{"formula": "W2Se3Te", "sg": "P-6m2", "case": "neutral Te-on-Se antisite (site 1 of 3), 36-atom cell", "xc": "HSE", "calculated widest band gap in the vicinity of the Fermi level [eV]": 1.162, "calculated ε(lowest unoccupied) − ε(highest occupied) [eV]": 1.162}
{"formula": "InGaO3 II", "case": "indium-site calcium (Ca_In), 1/6 substitution", "xc": "GGA-PBEsol", "calculated widest band gap in the vicinity of the Fermi level [eV]": 1.669, "calculated ε(lowest unoccupied) − ε(highest occupied) [eV]": 0.000, "experimental value": "undoped InGaO3 (β-Ga2O3 type, C2/m): band gap = 3.3 eV (approximate)"}
{"formula": "In5GaP6", "sg": "C2, no. 5", "xc": "DD-RSH-CAM", "calculated widest band gap in the vicinity of the Fermi level [eV]": 1.546, "calculated ε(lowest unoccupied) − ε(highest occupied) [eV]": 1.546}
{"formula": "hexagonal-diamond Ge", "case": "substitutional ruthenium impurity (Ru_Ge), 1/48 substitution", "xc": "r2SCAN0", "calculated widest band gap in the vicinity of the Fermi level [eV]": 1.746, "calculated ε(lowest unoccupied) − ε(highest occupied) [eV]": 1.746}
{"formula": "ordered CdS0.6Se0.4", "sg": "Immm, no. 71", "xc": "HSE", "calculated widest band gap in the vicinity of the Fermi level [eV]": 0.629, "calculated ε(lowest unoccupied) − ε(highest occupied) [eV]": 0.629}
{"formula": "Sc2VAlO6", "sg": "R3, no. 146", "case": "oxygen-site nitrogen (N_O) (site 2 of 2), dopant: N, 4.17%", "xc": "r2SCAN-L", "remark": "doubtful", "calculated widest band gap in the vicinity of the Fermi level [eV]": 2.100}
{"formula": "GeSi3", "sg": "P3m1", "case": "Al substituting for Si (site 3 of 6), 1 in 24", "xc": "HSE", "remark": "doubtful: the k-mesh, or the interpolation on it, may be too coarse", "calculated widest band gap in the vicinity of the Fermi level [eV]": 0.746}
{"formula": "Ba2ZrGeO6", "sg": "Fm-3m, no. 225", "case": "germanium-site titanium (Ti_Ge), 1/4 substitution", "xc": "r2SCANh", "calculated widest band gap in the vicinity of the Fermi level [eV]": 4.210, "calculated ε(lowest unoccupied) − ε(highest occupied) [eV]": 4.210}
{"formula": "hexagonal GaTe", "sg": "P63/mmc", "xc": "r2SCAN+rVV10", "calculated widest band gap in the vicinity of the Fermi level [eV]": 0.499, "calculated ε(lowest unoccupied) − ε(highest occupied) [eV]": 0.499, "experimental value": "GaTe (P63/mmc): smallest direct gap = 1.45 eV (film, optical transmission)"}
{"formula": "GeSi5", "sg": "C2, no. 5", "case": "germanium-site phosphorus (P_Ge), 1/8 substitution", "xc": "rSCAN", "calculated widest band gap in the vicinity of the Fermi level [eV]": 0.624, "calculated ε(lowest unoccupied) − ε(highest occupied) [eV]": 0.000}
{"formula": "Bi2Al4O9", "sg": "Pbam", "case": "Hg substituting for Al (6-fold site), 1 in 8", "xc": "HSE", "remark": "doubtful: the run may have ended in a false, metastable or unconverged electronic or spin state", "calculated widest band gap in the vicinity of the Fermi level [eV]": 2.620, "calculated ε(lowest unoccupied) − ε(highest occupied) [eV]": 0.000, "net magnetic moment of the simulation cell (spin only) [Bohr magnetons]": 0.000, "max. atomic spin moment ms [Bohr magnetons]": 0.000}
{"formula": "FrYPo2", "sg": "P63/mmc, no. 194", "case": "neutral polonium-site vacancy (V_Po), 32-atom simulation cell", "xc": "mBEEF", "remark": "doubtful", "calculated widest band gap in the vicinity of the Fermi level [eV]": 1.042}